[PBE+U] rhombohedral CuScO2: calculated electronic band gap = 2.59 eV; vs lab value: optical gap = 3.88 eV (3-layer polytype, powder, UV-vis absorption spectra)